{"formula": "ordered Cs2PtSTe0.5Se0.5", "sg": "No. 8", "case": "at p = 6 GPa", "xc": "r2SCAN", "lowest optical phonon at the zone centre (negative if imaginary) [cm⁻¹]": 35.14, "mean electronic relative permittivity": 6.181, "long-wavelength refractive index (mean over directions)": 2.486}
{"formula": "BiAlO3", "sg": "No. 12", "case": "(001) in-plane biaxial strain of +2%, no out-of-plane cell relaxation", "xc": "PBEsol", "energy relative to the unstrained cell [meV/atom]": 7.837, "mean in-plane stress, positive in tension [GPa]": 4.912}
{"formula": "AgCu4Y", "sg": "No. 216", "xc": "r²SCAN+D3(BJ)", "density of states within about 0.2 eV of the Fermi level [states/eV per atom]": 0.567}
{"formula": "ordered PbHg0.5Zn0.5S2", "sg": "No. 156", "xc": "HSE06", "remark": "without LO-TO splitting", "top optical phonon [cm⁻¹]": 300}
{"formula": "Zn2LaBaGe2", "sg": "No. 164", "xc": "HSE06", "calculated band gap [eV]": 0.00}
{"formula": "Ta2Ba2O7", "sg": "No. 74", "case": "+1.2% shear deformation between [001] and [010]", "xc": "HSE06", "calculated smallest direct gap [eV]": 4.755, "energy relative to the unstrained cell [meV/atom]": 0.673, "shear stress [GPa]": 1.219}
{"formula": "Ag2Ba2SeTeH2", "sg": "No. 99", "xc": "MN12-L", "mean electron mass [electron masses]": 0.27}
{"formula": "Ba4SbTe2I", "sg": "I4/mmm", "xc": "r2SCAN", "volume [Å³ per atom]": 44.7}
{"formula": "NaKTeBr4Cl2", "sg": "No. 5", "xc": "PBEsol", "energy of formation [eV per atom]": -1.14}
{"formula": "trigonal Se", "sg": "P3121", "case": "+1.5% uniaxial strain along [1-100]", "xc": "MACE-MPA-0+D3(BJ) (machine-learned potential)", "energy relative to the unstrained cell [meV/atom]": 0.256, "uniaxial stress, positive in tension [GPa]": 0.193}
{"formula": "AgCsO2", "sg": "No. 15", "xc": "r2SCAN", "lowest optical phonon at the zone centre (negative if imaginary) [cm⁻¹]": 47.83, "mean electronic relative permittivity": 3.673, "long-wavelength refractive index (mean over directions)": 1.917}
{"formula": "PdCoNbSi2", "sg": "No. 119", "xc": "PBEsol", "transverse speed of sound in a polycrystal [km/s]": 3.211, "elastic Debye temperature [K]": 448.3}
{"formula": "BaSrAg2Se3", "sg": "Cm", "xc": "r²SCAN+D3(BJ)-ATM", "hole mass (harmonic mean over directions) [m_e]": 0.476}
{"formula": "ordered Ga0.2Al0.8P", "sg": "No. 82", "case": "+1% (110) biaxial strain", "xc": "HSE06", "calculated band gap [eV]": 2.18}
{"formula": "AgPd2W", "sg": "No. 123", "xc": "r2SCAN", "lowest optical phonon at the zone centre (negative if imaginary) [cm⁻¹]": 87.98}
{"formula": "GeSeSO8", "sg": "No. 8", "xc": "LDA", "highest zone-centre vibration of the computed cell [cm⁻¹]": 1360, "energy of mixing from GeS2O8 and GeSe2O8 in the C2/m structure [meV/atom]": 3.217}
{"formula": "15R-ZnS", "sg": "R3m", "case": "+3% biaxial strain in the (0001) plane", "xc": "PBEsol", "volume [Å³ per atom]": 20.0, "experiment": "unstrained ZnS (15-layer polytype, R3m): volume 19.85 Å³/atom (diffraction)"}
{"formula": "PbRhNb", "sg": "No. 216", "xc": "HSE06", "lowest optical phonon at the zone centre (negative if imaginary) [cm⁻¹]": 164.8}
{"formula": "ordered Cs0.5Rb0.5In0.5Ga0.5O2", "sg": "No. 82", "case": "at p = 6 GPa", "xc": "r2SCAN", "volume [Å³ per atom]": 17.0}
{"formula": "scandium oxysulfide (Sc2O2S)", "sg": "No. 164", "xc": "PBEsol", "bulk modulus [GPa]": 149}
{"formula": "InYSbAsO8", "sg": "No. 119", "xc": "HISS", "calculated band gap [eV]": 4.49}
{"formula": "tetragonal yttrium dicarbide", "case": "+1% (001) biaxial strain", "xc": "r2SCAN", "lowest optical phonon at the zone centre (negative if imaginary) [cm⁻¹]": 311.2}
{"formula": "Cr2O", "sg": "No. 164", "case": "lattice fixed to that of V2O", "xc": "PBEsol", "density of states within about 0.2 eV of the Fermi level [states/eV per atom]": 1.198, "mean Fermi velocity [10⁵ m/s]": 2.480, "spin polarisation near the Fermi level [%]": 18.04, "largest spin moment on one atom [μB]": 0.791}
{"formula": "Zn2Mo", "sg": "No. 166", "xc": "PBEsol", "density of states within about 0.2 eV of the Fermi level [states/eV per atom]": 0.529, "mean Fermi velocity [10⁵ m/s]": 5.228, "Drude plasma energy (mean over directions) [eV]": 5.439, "Drude plasma energy (in the basal plane) [eV]": 5.889, "Drude plasma energy (along c) [eV]": 4.402, "resistivity times mean free path, ρλ (mean over directions) [10⁻¹⁶ Ω m²]": 9.638}